First-principles data

r2SCAN predicts that BeZnSi2As4 (I-4) has a lowest optical phonon at the zone centre (negative if imaginary) of 102.0 cm⁻¹.
rVV10 gives InSnO3 (P-31m, No. 162) a lowest optical phonon at the zone centre (negative if imaginary) of 90.54 cm⁻¹.
PBEsol gives MoCo (P4/mmm, No. 123) (-2% biaxial strain parallel to (001)) a lowest optical phonon at the zone centre (negative if imaginary) of 184.9 cm⁻¹.
r2SCAN predicts that Y2HfZrN2O4 (C2) (on the lattice of La2HfZrN2O4) has a lowest optical phonon at the zone centre (negative if imaginary) of 57.23 cm⁻¹, a mean electronic relative permittivity of 5.529 and a long-wavelength refractive index (mean over directions) of 2.351.
PET-OMat-S (machine-learned potential) predicts that ScNbCo4 (F-43m, No. 216) (-1% biaxial strain parallel to (110)) has a lowest optical phonon at the zone centre (negative if imaginary) of 102.6 cm⁻¹.
PBEsol predicts that Sr2PdPtSn6 (Amm2, No. 38) has a lowest optical phonon at the zone centre (negative if imaginary) of 42.22 cm⁻¹.
PBEsol predicts that AgAlTe2 (Pmn2_1, No. 31) (biaxially strained by +1.6% in the (100) plane, cell otherwise fixed) has a lowest optical phonon at the zone centre (negative if imaginary) of 26.55 cm⁻¹.
HSE06 predicts that CaGa2O4 (P21) has a lowest optical phonon at the zone centre (negative if imaginary) of 68.02 cm⁻¹.
PBEsol gives Cu3Sn2Pb (R32, No. 155) a lowest optical phonon at the zone centre (negative if imaginary) of 62.33 cm⁻¹.
r2SCAN predicts that Ca3La2 (R-3m, No. 166) has a lowest optical phonon at the zone centre (negative if imaginary) of 32.21 cm⁻¹.
r2SCAN predicts that Ba2LaTaO6 (C2/m, No. 12) has a lowest optical phonon at the zone centre (negative if imaginary) of 62.52 cm⁻¹, a mean electronic relative permittivity of 4.312 and a long-wavelength refractive index (mean over directions) of 2.077.
PET-OMAD-S (machine-learned potential) predicts that MgLa2GeO6 (R-3, No. 148) has a lowest optical phonon at the zone centre (negative if imaginary) of 101.3 cm⁻¹.
HSE06 gives Ti4CrC4 (I4/m, No. 87) a lowest optical phonon at the zone centre (negative if imaginary) of 200.1 cm⁻¹.
HSE06 gives TaPtNi2 (I4/mmm, No. 139) a lowest optical phonon at the zone centre (negative if imaginary) of 107.7 cm⁻¹.
MACE-MPA-0 (machine-learned potential) gives Ga6N2P3As (P3m1, No. 156) a lowest optical phonon at the zone centre (negative if imaginary) of 40.43 cm⁻¹.
HSE06 gives Ga2Al5As2Sb5 (R3m, No. 160) ([0001] axis strained uniaxially by -1.2%) a lowest optical phonon at the zone centre (negative if imaginary) of 31.56 cm⁻¹.
HSE06 gives KGdTe2 (R-3m) (+1.6% uniaxial strain along [0001], other dimensions held) a lowest optical phonon at the zone centre (negative if imaginary) of 79.85 cm⁻¹.
PET-OMat-S (machine-learned potential) predicts that VMnAl2 (F-43m) (-2% uniaxial strain along [110]) has a lowest optical phonon at the zone centre (negative if imaginary) of 189.0 cm⁻¹.
r2SCAN predicts that Te (P3_121, No. 152) (+1.5% shear, axes [0001] and [1-100]) has a lowest optical phonon at the zone centre (negative if imaginary) of 81.21 cm⁻¹.
PBEsol gives ZnO (-1.5% biaxial strain parallel to (10-10)) a lowest optical phonon at the zone centre (negative if imaginary) of 85.49 cm⁻¹, a mean lattice thermal conductivity at 300 K of 44.74 W/(m K), a lattice thermal conductivity across the c axis at 300 K of 42.83 W/(m K), a lattice thermal conductivity along the c axis at 300 K of 48.55 W/(m K) and a mean lattice thermal conductivity at 300 K with a single isotope of each element of 49.60 W/(m K). As measured, unstrained ZnO (P63mc) has a thermal conductivity of 60 W/(m K) (300 K) and a thermal conductivity of 54 W/(m K) (single crystal, along c, 300 K). As measured, unstrained ZnO (wurtzite, P63mc) has a thermal conductivity of 60 W/(m K) (in the basal plane).
HSE06 predicts that Ag4SnBi (P4/mmm, No. 123) has a lowest optical phonon at the zone centre (negative if imaginary) of 45.07 cm⁻¹.
PBEsol predicts that B3AlPSb3 (R3m, No. 160) has a lowest optical phonon at the zone centre (negative if imaginary) of 42.65 cm⁻¹.
HSE06 predicts that Ti2NAs (P6_3/mmc, No. 194) has a lowest optical phonon at the zone centre (negative if imaginary) of 131.4 cm⁻¹.
r2SCAN gives Ba2MgSe2I2 (I4/mmm) (on the lattice of Ba2MgS2I2) a lowest optical phonon at the zone centre (negative if imaginary) of 49.67 cm⁻¹, a mean electronic relative permittivity of 4.729, a long-wavelength refractive index (mean over directions) of 2.175 and a birefringence (extraordinary less ordinary index) of -0.006.